DFT results

[DFT-PBEsol] β-hafnium: cell volume per atom = 21.3 Å3/atom; vs experimental value: Hf (P63/mmc): volume = 22.38 Å³/atom (diffraction)
[DFT-r2SCAN] D03 triiron aluminide, uniaxial [111] strain of -1.2% (remark: doubtful): local orbital moment on the most magnetic species = 0.059 μ_B, E(ε) − E(0) = 0.880 meV per atom, σ_uniaxial (tensile > 0) = -2.253 GPa